First-principles data

Crystal; Space group; Case; Method; Remark; Result; experimental value
LaMg₂Ge₂; P-3m1; -; PBEsol; -; volume 24.5 Å³/atom; -
hcp Zn; P63/mmc; -2.4% biaxial strain in the (0001) plane; PBEsol+D3(BJ); -; volume 13.0 Å³/atom; unstrained Zn (P63/mmc): volume = 15.21 Å³/atom (diffraction)
ordered Cd₀.₅Zn₀.₅; Fd-3m; -; LDA; -; volume 17.3 Å³/atom; -
InAl₂As₃; P3m1; -; PBE+D3(BJ); -; calculated band gap 0.79 eV; -
zinc-blende ZnS; F-43m; biaxially strained by -0.8% in the (001) plane; r²SCAN; -; "hole mass (harmonic mean over directions) 0.400 m_e; energy relative to the unstrained cell 0.697 meV/atom; mean in-plane stress, positive in tension -0.736 GPa"; unstrained ZnS (zincblende, F-43m): hole mass = 0.59 m_e (300 K)
Au2Bi; Fd-3m; -; PBEsol; without LO-TO splitting; highest zone-center phonon 189 cm-1; -
Li8TeS3; Pm-3m; -; PBEsol; -; "longitudinal speed of sound in a polycrystal 5.688 km/s; transverse speed of sound in a polycrystal 3.495 km/s; elastic Debye temperature 448.4 K"; -
layered LiRhO2; R-3m; -; PBE+SOC; -; calculated smallest direct gap 1.471 eV; -
B₃N₂P; I-4m2; -; AM05; -; bulk modulus 275 GPa; -
B₂PSb; R3m; -; PBEsol; doubtful: the gap is so narrow that the bands may be inverted; hole mass (harmonic mean over directions) 0.253 m_e; -
RbO₃F; R3m; -; r²SCAN; doubtful: the cell is unstable against strain in DFT; "elastic constant C11 -11.81 GPa; elastic constant C12 58.76 GPa; elastic constant C13 6.83 GPa; elastic constant C33 12.38 GPa; elastic constant C44 2.17 GPa"; -
ScInGaN₃; P3m1; biaxially strained by +1.5% in the (0001) plane; PBEsol; doubtful; mean in-plane stress, positive in tension 6.662 GPa; -
VAl₂; P6/mmm; -; PBEsol; -; volume 14.4 Å³/atom; -
HfTi₂C₃; P-3m1; -; PBEsol; -; "density 8.035 g/cm³; mean distance to the nearest neighbour 2.190 Å; lattice constant a 3.121 Å; lattice constant c 7.603 Å; mean distance from the Ti site to its 6 nearest neighbours 2.176 Å"; -
KI; Fm-3m; -; LDA; -; "Poisson's ratio (Hill average) 0.302; longitudinal speed of sound in a polycrystal 2.733 km/s; transverse speed of sound in a polycrystal 1.455 km/s; elastic Debye temperature 142.1 K"; Poisson's ratio = 0.288 (rock salt, single crystal, 298 K, Hill average of single-crystal constants, ultrasonic pulse), longitudinal speed of sound = 2.57 km/s (298 K), transverse speed of sound = 1.375 km/s (rock salt, single crystal, 300 K, Hill average of single-crystal constants, ultrasonic pulse), Debye temperature = 131 K (calorimetric, limit T to 0 K)
cubic BaF2; Fm-3m; +2.4% uniaxial strain along [001]; WC; -; "energy relative to the unstrained cell 2.345 meV/atom; uniaxial stress, positive in tension 1.609 GPa"; -
NaYS₂; R-3m; with the lattice vectors of NaInS₂; PET-OMAD-S (machine-learned potential); -; lowest optical phonon at the zone centre (negative if imaginary) 141.9 cm⁻¹; -
ScAlN2; P-4m2; -; LDA; doubtful: it includes the strain energy of another functional's geometry; formation energy -1.77 eV/atom; -
AlSb; -; biaxially strained by -3% in the (110) plane; PBEsol; -; bulk modulus 63 GPa; unstrained AlSb (F-43m): bulk modulus = 58.2 GPa
TaTi₂B₆; R-3m; -; PET-OMAD-S (machine-learned potential); -; bulk modulus 242 GPa; -
rock-salt CaS; Fm-3m; -; PBEsol; -; highest zone-centre vibration of the computed cell 254.8 cm⁻¹; -
CaMgSi2O6; R-3; on the lattice of CaMgC2O6; PBEsol; -; "mean distance to the nearest neighbour 1.829 Å; mean distance from the Si site to its 3 nearest neighbours 1.751 Å"; -
Cs2PbCl6; Fm-3m; +2.4% biaxial strain in the (001) plane; HSE06; -; calculated band gap 2.55 eV; -
L12 Zr₃Al; -; -; PBEsol; -; resistivity at 300 K 31.8 μΩ cm; resistivity = 93 μΩ cm (293 K)
ordered Cd₀.₇₅Hg₀.₂₅S; P-4m2; -; PBEsol; -; elastic Debye temperature 201.9 K; -
antifluorite Be₂C; -; -; PET-OMAD-S (machine-learned potential); without LO-TO splitting; highest zone-center phonon 688 cm-1; -
LiF; -; -; r2SCAN+D4; -; calculated band gap 10.23 eV; band gap = 13.7 eV (rock salt, mostly low-temperature values)
ZrVB2; P4/mmm; on the lattice of ZrVC2; PBEsol; -; resistivity at 300 K 6.5 μΩ cm; -
Al₃AsSb₂; P3m1; -; WC; -; electron effective mass 0.09 m_e; -
CdMgSe2; P3m1; -; PBEsol; -; volume 27.2 Å³/atom; -
rutile MgF₂; P4₂/mnm; -; PBEsol; -; volume 10.9 Å³/atom; volume = 10.88 Å³/atom (diffraction)
NbRu₂Al; P4/mmm; -; PBEsol; -; "resistivity times mean free path, ρλ (mean over directions) 19.94 10⁻¹⁶ Ω m²; resistivity times mean free path, ρλ (in the basal plane) 15.98 10⁻¹⁶ Ω m²; resistivity times mean free path, ρλ (along c) 39.61 10⁻¹⁶ Ω m²; Poisson's ratio (Hill average) 0.291; longitudinal speed of sound in a polycrystal 6.502 km/s; transverse speed of sound in a polycrystal 3.531 km/s"; -